chalcopyrite copper gallium telluride
functional: vdW-DF-cx
volume per atom: 27.2 Å3/atom

Sr2YTaO6 in P21/c
functional: HSE06+D3
volume per atom: 13.7 Å3/atom
lab value: volume 14.04 Å³/atom (293 K, diffraction)

Na2Be4(B2O5)(BO3)2 in P1, #1
functional: r2SCAN+D3
volume per atom: 9.4 Å3/atom

RbBiGeS4 in P21/c, #14
functional: B3LYP
remark: it relaxed far from the starting structure
volume per atom: 32.7 Å3/atom
lab value: volume 27.41 Å³/atom (153 K, diffraction)